Calculated properties

r2SCAN+U predicts that CuPtCrO6 (C2/c) has a Cu 3d partial density of states at the Fermi level per eV per Cu atom of 0.30, a Pt 5d partial density of states at the Fermi level per eV per Pt atom of 0.49, a Cr 3d partial density of states at the Fermi level per eV per Cr atom of 0.78 and an O 2p partial density of states at the Fermi level per eV per O atom of 0.36.

r²SCAN predicts that ScFeSi (Pnma) has a total magnetic moment per atom of 0.0 μB per atom.

r2SCAN+rVV10 predicts that Cu2HgSnTe2S2 (Fmm2) has a Cu 3d orbital occupancy per atom of 9.8, a barycentre of the filled part of the Cu 3d band referenced to the Fermi energy of -2.26 eV, a Hg 5d orbital occupancy per atom of 10, a barycentre of the filled part of the Hg 5d band referenced to the Fermi energy of -7.42 eV, a Sn 5s orbital occupancy per atom of 1.4 and a barycentre of the filled part of the Sn 5s band referenced to the Fermi energy of -8.62 eV.

r²SCAN gives Fe2As (F-43m) a total magnetic moment per atom of 0.0 μB per atom.

r²SCAN gives Yb3Ni6Si2 (Im-3m) an Yb spin moment magnitude (with SOC) of 0.21 μ_B.

r²SCAN predicts that Na5LiO2Se (P4/mmm) has an n-type DOS effective mass of 0.40 m_0, a Nc at 300 K of 6.3e+18 per cm³, an E_CB2 − E_CB1 of 2.85 eV, a hole effective mass of 2.3 m_0, a hole DOS effective mass of 4.5 m_0 and a VB effective density of states at 300 K of 2.4e+20 per cm³.

r²SCAN gives PbLu2S4 (Pnma) a bulk/shear modulus ratio of 1.90, a longitudinal speed of sound of 3.99 km s⁻¹, a transverse elastic wave velocity vt of 2.22 km s⁻¹, a Debye-averaged speed of sound of 2.47 km s⁻¹, a θD of 257 K and a κL,min of 0.57 W m⁻¹ K⁻¹.

r²SCAN gives Fe15Si (Pm-3m) a reflectance (λ = 450 nm) of 49 %, a reflectance (λ = 550 nm) of 52 %, a reflectance (λ = 633 nm) of 55 % and a reflectance (λ = 650 nm) of 55 %.

r2SCAN+rVV10 gives K2Cu2PuTe4 (C2/m) an avg. Bader charge (K) of 0.79 e, an avg. Bader charge (Cu) of 0.22 e, an avg. Bader charge (Pu) of 1.58 e and an avg. Bader charge (Te) of -0.90 e.

r2SCAN+rVV10 predicts that PtO2 (R-3m) has a rigidity modulus of 53.0 GPa, a Young's modulus (Y) of 134 GPa, a negative ratio of transverse to axial strain of 0.26, a D_calc of 10.6 g cm⁻³, a bulk modulus of elasticity of 59.0 GPa and a universal anisotropy of 8.8. When PtO2 (Pa-3) is measured, the bulk modulus is 314 GPa. When PtO2 (phase not stated) is measured, the density is 10.2 g/cm³ (298 K).

r2SCAN shifted to the HSE06 gap gives MnRhVSe4 (P1) a refractive index at 589 nm in a direction 36° from the b axis of 3.47, a n(589 nm) at 39° from the a axis of 3.93 and a 589 nm refractive index for polarization 49° off the c-axis of 4.18.

r²SCAN predicts that Gd2GeWO8 (I-4) has a mean atoms-in-molecules (AIM) basin volume for Gd of 13.7 Å^3, a mean atoms-in-molecules (AIM) basin volume for Ge of 7.3 Å^3, a mean atoms-in-molecules (AIM) basin volume for W of 9.7 Å^3 and a mean atoms-in-molecules (AIM) basin volume for O of 13.0 Å^3.

r²SCAN gives AuSc5Se4 (I4/m) an Au 5d partial density of states at the Fermi level per eV per Au atom of 0.035, a Sc 3d partial density of states at the Fermi level per eV per Sc atom of 0.48 and a Se 4p partial density of states at the Fermi level per eV per Se atom of 0.037.

r2SCAN shifted to the HSE06 gap predicts that CsKMoO4 (P21/m) has a lowest photon energy with direct absorption coefficient α_dir ≥ 1 μm⁻¹ of 6.25 eV, a calculated offset of the absorption onset above the band gap of 0.09 eV, a lowest photon energy with direct absorption coefficient α_dir ≥ 10 μm⁻¹ of 6.30 eV, a direct optical absorption coefficient α at λ = 589 nm of 0.00 per μm and a photovoltaic efficiency limit of a 0.5 μm film from direct optical transitions of 0.0 %.

r²SCAN predicts that SrPdO2 (Cmcm) (remark: elastically unstable) has a C11 of 151 GPa, a C12 of 59.6 GPa, a C13 of 12.0 GPa, a C22 of 164 GPa, a C23 of 48.1 GPa and a C33 of 128 GPa.

r²SCAN predicts that La6RuZn2 (Amm2) has a spectral extent of optical hyperbolicity of 0.00 eV and a mean imaginary dielectric constant ε₂ due to interband transitions at wavelengths of 800 to 2500 nm of 59.

r²SCAN predicts that SrSbO2Te (Cmcm) has a heat of formation of -1.8 eV per atom.

HSE06 gives Rb2KMgF6 (I4/m) a calculated Eg^dir of 0.38 eV.

r²SCAN gives LuNi (Pnma) a mean atoms-in-molecules (AIM) basin volume for Lu of 16.0 Å^3 and a mean atoms-in-molecules (AIM) basin volume for Ni of 20.9 Å^3.

HSE06 gives NiTcO5 (C2/c) a maximum absolute site-projected moment within Ni spheres of 1.74 μ_B and a maximum absolute site-projected moment within O spheres of 0.83 μ_B.

r²SCAN gives Pt4Cu3Al2 (P-3m1) an electric field gradient (EFG) Vzz at aluminum nuclei of 1.19 ×10²¹ V/m², a η of the EFG at Al of 0.01, an Al NQCC (absolute value) of 4.21 MHz and a max. NQR freq. (Al) of 1.26 MHz.

r²SCAN predicts that Nb3VMo4 (Pmmm) has an imaginary part of the interband dielectric function at 0.5 eV of 72, an imaginary part of the interband dielectric function at 0.75 eV of 42, an imaginary part of the interband dielectric function at 1 eV of 32, an imaginary part of the interband dielectric function at 1.25 eV of 31, an imaginary part of the interband dielectric function at 1.5 eV of 28 and an imaginary part of the interband dielectric function at 2 eV of 23.

r2SCAN+U predicts that Sr2YCr3O8 (P4/mmm) has a fractional change in magnetic moment per fractional change in volume of 0.20 and a bulk modulus of elasticity of 147 GPa.

r²SCAN predicts that Y3MgNi8 (R3m) has a density of states at the Fermi level of 0.58 per eV per atom.

r²SCAN gives PrWN3 (R3c) an n-type DOS effective mass of 5.9 m_0, a Nc at 300 K of 3.6e+20 per cm³, an E_CB2 − E_CB1 of 0.10 eV, a hole effective mass of 1.6 m_0, a hole DOS effective mass of 3.8 m_0 and a VB effective density of states at 300 K of 1.8e+20 per cm³.

r²SCAN predicts that Ho3Rh3Ga8 (Immm) has a bulk modulus of 107 GPa.

r²SCAN predicts that Zr2RhGe2 (C2/m) has an abs. cross section per particle volume (small sphere in water, 400–700 nm) of 13 μm²/μm³ and an abs. cross section per particle volume (small sphere in water, 700–1350 nm) of 4.8 μm²/μm³.

r²SCAN gives CaHf(PO4)2 (C2/m) a minimum P–O interatomic distance of 1.50 angstrom, a minimum Hf–O interatomic distance of 2.02 angstrom and a minimum Ca–O interatomic distance of 2.33 angstrom.

r²SCAN predicts that PdSi2 (Fm-3m) has a minimum Pd–Si interatomic distance of 2.50 angstrom.

r2SCAN+U gives MnTiO4 (I-4m2) a rigidity modulus of 77.5 GPa, a Young's modulus (Y) of 205 GPa, a negative ratio of transverse to axial strain of 0.32, a D_calc of 4.23 g cm⁻³, a bulk modulus of elasticity of 188 GPa and a universal anisotropy of 0.82.

r²SCAN gives Ni2Pt (Immm) a total magnetic moment per atom of 0.7 μB per atom.

r²SCAN predicts that Mg3ZrPd12 (P4/mmm) has a bare Drude plasma energy of 4.17 eV, a minimum unscreened ħω_p over polarizations of 3.35 eV, a solar-weighted absorptance of an optically thick sample of 38 %, a visible light transmission (VLT) through a 10 nm film of 18 %, a spectral extent of optical hyperbolicity of 0.00 eV and a mean imaginary dielectric constant ε₂ due to interband transitions at wavelengths of 800 to 2500 nm of 34.